* tetragonal As$_2$B$_3$Sb (I$\bar{4}$m2): PBEsol+D3(BJ) calculated lowest direct band-gap energy E$_{dir}$ 0.901 eV
* rhombohedral MoO$_6$Zn$_3$ (R3), -1% isotropic strain within the (0001) plane: RS-DDH calculated lowest direct band-gap energy E$_{dir}$ 3.391 eV
* tetragonal AlInP$_2$ (P$\bar{4}$m2): AM05 calculated lowest direct band-gap energy E$_{dir}$ 1.668 eV [expt.: In0.5Al0.5P (zincblende random alloy, F-43m): smallest direct gap 2.6 eV (film, low-temperature optical absorption)]
* CsAcF4 (P4/mmm), +2% uniaxial strain along [001]: TASK calculated lowest direct band-gap energy E$_{dir}$ 9.120 eV
* tetragonal BaLi$_4$N$_2$ (I4$_1$/amd): r2SCAN0 calculated lowest direct band-gap energy E$_{dir}$ 2.854 eV
* trigonal AsCdCl$_6$Tl (P312): GW (G₀W₀@PBEsol) calculated lowest direct band-gap energy E$_{dir}$ 4.620 eV
* Al7As3Sb4 (R3m): r2SCAN0+SOC calculated lowest direct band-gap energy E$_{dir}$ 1.784 eV
* monoclinic BiLaNa$_2$S$_3$Te (Pm): r2SCAN0 calculated lowest direct band-gap energy E$_{dir}$ 3.514 eV
* AuGaSTe (I212121), on the lattice of AgGaSTe: hybrid DFT (HSE06) calculated lowest direct band-gap energy E$_{dir}$ 0.619 eV
* monoclinic RaS$_2$ (C2/c), -1.6% isotropic strain within the (001) plane: r2SCAN+rVV10 calculated lowest direct band-gap energy E$_{dir}$ 2.010 eV
* rhombohedral Ba$_2$BiNbO$_6$ (R$\bar{3}$), -2% isotropic strain within the (0001) plane: DFT (r2SCAN) calculated lowest direct band-gap energy E$_{dir}$ 2.408 eV [expt.: Ba2BiNbO6 (double perovskite, R-3): smallest direct gap 3.24 eV (film, UV-vis transmission and reflection)]
* rhombohedral Ba$_2$ClP (R$\bar{3}$m): DFT (PBEsol) calculated lowest direct band-gap energy E$_{dir}$ 1.038 eV